Calculated properties

ordered MgTe<sub>0.75</sub>Se<sub>0.25</sub> [Pm-3m]; BLYP+D3(BJ) (remark: doubtful: the cell and its end members may not have kept one structure); excess enthalpy over a mechanical mixture of Fm-3m MgSe and Fm-3m MgTe 39.88 meV atom⁻¹
AlSb [F-43m], +1% biaxial strain in the (111) plane; PBEsol+SOC; V/N 29.8 Å³/atom [lab value: unstrained AlSb (F-43m): volume = 28.86 Å³/atom (diffraction)]
PtTe [R-3m], +1.2% uniaxial strain along [1-100]; r2SCAN+D3(BJ); mean transverse strain ε<sub>trans</sub> -0.515 %
Li<sub>2</sub>SrTiO<sub>4</sub> [I-42m]; LDA+U; θ<sub>D</sub>^el 502.7 K
Sc<sub>3</sub>YO [Pm-3m], at 0.5 GPa; HSE12s; calculated E<sub>gap</sub> 0.00 eV
TiNb<sub>4</sub> [R-3m]; PET-OMat-S (machine-learned potential); lowest ω<sub>opt</sub>(Γ) (< 0 if imaginary) 123.7 cm^-1
VMoIrAu [Pmmm]; DFT-LDA; N(E) within ~0.2 eV of E<sub>F</sub> 0.727 states/eV per atom; average band velocity magnitude at E<sub>F</sub> 3.814 10⁵ m/s
Rb<sub>2</sub>HfBr<sub>4</sub>I<sub>2</sub> [C2/m]; AM05 (remark: doubtful); electron effective mass m* 1.71 m_0
Ti<sub>4</sub>N<sub>3</sub> [Cmmm], -2.25% uniaxial strain along [010]; r2SCAN meta-GGA; lowest ω<sub>opt</sub>(Γ) (< 0 if imaginary) 214.1 cm^-1
GaBr<sub>2</sub>I [P6<sub>3</sub>/mmc], -1.5% biaxial strain in the (11-20) plane, other dimensions held; TPSS; calculated E<sub>gap</sub> 1.06 eV
Fe<sub>2</sub>Rh [Fd-3m]; r2SCAN meta-GGA (remark: doubtful); lowest ω<sub>opt</sub>(Γ) (< 0 if imaginary) 73.39 cm^-1
CaZnBr2 [R-3m]; GGA-PBEsol; E<sub>form</sub> -1.29 eV/atom